Computed values

formula & space group & system & functional & remark & result & experimental value \\
\hline
BaFeRhO$_6$ & P312 & at a pressure of 4.5 GPa & PBEsol & doubtful & a 5.039 Å; c 5.370 Å; theoretical density 5.513 g/cm3; ⟨d$_{NN}$⟩ 1.915 Å; d$_{min}$(O–first shell) 1.820 Å; d$_{max}$ from O to its first coordination shell 1.917 Å & - \\
NiVO$_4$ & P2/c & at a pressure of 3 GPa & r2SCAN & - & a 4.285 Å; lattice parameter b 5.349 Å; c 4.776 Å; theoretical density 5.267 g/cm3; ⟨d$_{NN}$⟩ 1.821 Å; d$_{min}$(O–first shell) 1.777 Å & - \\
TaNbAgCo$_3$ & R3m & - & r2SCAN & - & a 4.858 Å & - \\
Zr$_5$Al$_3$ & I4/mcm & -0.75% uniaxial strain parallel to [001] & r2SCAN & - & a 11.08 Å; c 5.349 Å; theoretical density 5.432 g/cm3; ⟨d$_{NN}$⟩ 2.839 Å; d$_{min}$(Al–first shell) 2.675 Å; d$_{max}$ from Al to its first coordination shell 3.122 Å & unstrained Zr5Al3 (I4/mcm): a = 11.049, c = 5.396 Å; unstrained Zr5Al3 (phase not stated): density = 5.392 g/cm³ (X-ray density) \\